With r2SCAN, we obtain for W₃GaC₂ (P6₃/mmc, hexagonal) a lattice constant a of 3.065 Å, a lattice constant c of 18.27 Å, a density of 14.41 g/cm³ and a mean distance to the nearest neighbour of 2.232 Å.

Calculations on ReWCr₁₀ (P1̄, triclinic) (+3% biaxial strain in the (001) plane) with r2SCAN yield a lattice constant a of 4.929 Å, a lattice constant b of 5.960 Å, a lattice constant c of 6.211 Å, a density of 9.836 g/cm³, a mean distance to the nearest neighbour of 2.475 Å and a shortest distance from Re to its first shell of neighbours of 2.534 Å.

Calculations on 6R-TaSe₂ (R3m, rhombohedral) with r2SCAN+D3(BJ) yield a lattice constant a of 3.466 Å, a lattice constant c of 37.86 Å, a density of 8.570 g/cm³, a mean distance to the nearest neighbour of 2.589 Å, a shortest distance from Ta to its first shell of neighbours of 2.586 Å and a longest distance from Ta to its first shell of neighbours of 2.595 Å. Measurements on it find a = 3.456 Å (6R). Measurements on TaSe2 (2H, P63/mmc) find a density of 8.66 g/cm³.

With r2SCAN, we obtain for MnFe₃Co₃ (Fmm2, orthorhombic) a lattice constant a of 2.856 Å, a lattice constant b of 4.060 Å, a lattice constant c of 28.14 Å, a density of 8.126 g/cm³, a mean distance to the nearest neighbour of 2.445 Å and a shortest distance from Co to its first shell of neighbours of 2.429 Å.

With HSE06, we obtain for ZnWO₄ (P2/c, monoclinic) a lattice constant a of 4.704 Å, a lattice constant b of 5.744 Å, a lattice constant c of 4.930 Å, a density of 7.809 g/cm³, a mean distance to the nearest neighbour of 1.870 Å and a β of the conventional cell of 90.79 °. In the lab, it shows a = 4.68, b = 5.712, c = 4.933 Å (wolframite, powder x-ray diffraction, on the paper's own axes) and a density of 7.87 g/cm³.

Calculations on In₄Ga₂Te₃Se₃ (P3m1, trigonal) (+1.2% biaxial strain in the (0001) plane) with HSE06+D3 yield a lattice constant a of 4.142 Å, a lattice constant c of 25.73 Å, a density of 5.292 g/cm³, a mean distance to the nearest neighbour of 2.667 Å, a shortest distance from In to its first shell of neighbours of 2.617 Å and a longest distance from In to its first shell of neighbours of 2.797 Å.

With r2SCAN, we obtain for Ba₅Mg (C2/m, monoclinic) a lattice constant a of 15.36 Å, a lattice constant b of 4.496 Å, a lattice constant c of 10.96 Å, a density of 3.397 g/cm³, a mean distance to the nearest neighbour of 3.859 Å and a β of the conventional cell of 113.2 °.

With r2SCAN, we obtain for MgCd₂Zn₃Te₆ (Cm, monoclinic) (-1.5% biaxial strain in the (010) plane) a lattice constant a of 14.68 Å, a lattice constant b of 4.519 Å, a lattice constant c of 12.44 Å, a density of 5.399 g/cm³, a mean distance to the nearest neighbour of 2.673 Å and a shortest distance from Mg to its first shell of neighbours of 2.727 Å.

Calculations on Zr3B4 (Immm) with r2SCAN yield a lattice constant a of 3.211 Å, a lattice constant b of 3.554 Å, a lattice constant c of 14.89 Å, a density of 6.195 g/cm³ and a mean distance to the nearest neighbour of 2.149 Å.

With r2SCAN, we obtain for Sc₂FeGa₄Sn₂ (I4/mmm, tetragonal) (+0.75% biaxial strain in the (001) plane) a lattice constant a of 4.253 Å, a lattice constant c of 18.98 Å, a density of 6.405 g/cm³, a mean distance to the nearest neighbour of 2.656 Å, a shortest distance from Ga to its first shell of neighbours of 2.465 Å and a longest distance from Ga to its first shell of neighbours of 3.037 Å.

Calculations on YbNiIn₂ (Cmcm, orthorhombic) (-3% uniaxial strain along [010]) with r2SCAN yield a lattice constant a of 4.315 Å, a lattice constant b of 9.978 Å, a lattice constant c of 7.597 Å, a density of 9.370 g/cm³, a mean distance to the nearest neighbour of 2.694 Å and a shortest distance from In to its first shell of neighbours of 2.653 Å. In the lab, YbNiIn2 (Cmcm) shows a = 4.307, b = 10.33, c = 7.581 Å (diffraction, on the paper's own axes).

With r2SCAN, we obtain for PtRhNiAl3 (P4mm) a lattice constant a of 2.938 Å, a lattice constant c of 9.128 Å, a density of 9.220 g/cm³, a mean distance to the nearest neighbour of 2.544 Å, a shortest distance from Pt to its first shell of neighbours of 2.641 Å and a longest distance from Pt to its first shell of neighbours of 3.131 Å.

Calculations on La₈Al₂Sb₂SeS₃ (C2/m, monoclinic) with r2SCAN yield a lattice constant a of 15.34 Å, a lattice constant b of 8.663 Å, a lattice constant c of 8.950 Å, a density of 5.432 g/cm³, a mean distance to the nearest neighbour of 3.072 Å and a β of the conventional cell of 125.5 °.

With HSE06, we obtain for LiTlTiF6 (P312) a lattice constant a of 5.274 Å, a lattice constant c of 6.092 Å, a density of 4.222 g/cm³, a mean distance to the nearest neighbour of 1.999 Å, a shortest distance from Tl to its first shell of neighbours of 2.834 Å and a longest distance from Tl to its first shell of neighbours of 2.834 Å.

Calculations on Mo4Ir2PtAg (Pmm2) (+1.5% biaxial strain in the (001) plane) with r2SCAN yield a lattice constant a of 2.794 Å, a lattice constant b of 4.542 Å, a lattice constant c of 9.728 Å, a density of 14.41 g/cm³, a mean distance to the nearest neighbour of 2.767 Å and a shortest distance from Mo to its first shell of neighbours of 2.737 Å.

Calculations on Hf₃S₅Te (P3m1, trigonal) (+3.6% biaxial strain in the (0001) plane) with r2SCAN+D3(BJ) yield a lattice constant a of 3.799 Å, a lattice constant c of 17.82 Å, a density of 6.138 g/cm³, a mean distance to the nearest neighbour of 2.601 Å, a shortest distance from S to its first shell of neighbours of 2.537 Å and a longest distance from S to its first shell of neighbours of 2.577 Å.

Calculations on Ti₄RuPd (P4/mmm, tetragonal) with r2SCAN yield a lattice constant a of 3.081 Å, a lattice constant c of 9.816 Å, a density of 7.108 g/cm³ and a mean distance to the nearest neighbour of 2.691 Å.

Calculations on Ta₅VPt₂ (P4̄m2, tetragonal) (spins alternating (100) planes) with PBEsol yield a lattice constant a of 5.069 Å, a lattice constant c of 5.108 Å, a density of 17.03 g/cm³ and a mean distance to the nearest neighbour of 2.607 Å.

Calculations on BaSrScBiO₆ (R3, rhombohedral) with HSE06 yield a lattice constant a of 5.871 Å, a lattice constant c of 14.30 Å, a density of 6.707 g/cm³ and a mean distance to the nearest neighbour of 2.197 Å.

Calculations on Sc₂ZrPd (P4/mmm, tetragonal) (-0.5% biaxial strain in the (001) plane) with r2SCAN yield a lattice constant a of 3.304 Å, a lattice constant c of 7.598 Å, a density of 5.758 g/cm³, a mean distance to the nearest neighbour of 2.929 Å, a shortest distance from Zr to its first shell of neighbours of 3.199 Å and a longest distance from Zr to its first shell of neighbours of 3.304 Å.

With r2SCAN, we obtain for Lu4ZrAg5 (P4/mmm) a lattice constant a of 3.507 Å, a lattice constant c of 17.65 Å, a density of 10.18 g/cm³, a mean distance to the nearest neighbour of 3.035 Å, a shortest distance from Zr to its first shell of neighbours of 3.001 Å and a longest distance from Zr to its first shell of neighbours of 3.001 Å.

With r2SCAN, we obtain for HgZnSeTe (Pmn2₁, orthorhombic) (-0.5% uniaxial strain along [100]) a lattice constant a of 4.277 Å, a lattice constant b of 8.748 Å, a lattice constant c of 6.096 Å, a density of 6.880 g/cm³, a mean distance to the nearest neighbour of 2.570 Å and a shortest distance from Hg to its first shell of neighbours of 2.687 Å.

Calculations on C₁₀F₂₂ (P1̄, triclinic) with rVV10 (remark: doubtful) yield a lattice constant a of 5.011 Å and a lattice constant b of 5.078 Å.

Calculations on Sc₃CoPt₂ (P4/mmm, tetragonal) (-1.5% biaxial strain in the (001) plane) with PBEsol yield a lattice constant a of 3.175 Å, a lattice constant c of 9.713 Å, a density of 9.907 g/cm³, a mean distance to the nearest neighbour of 2.750 Å, a shortest distance from Sc to its first shell of neighbours of 2.707 Å and a longest distance from Sc to its first shell of neighbours of 3.343 Å.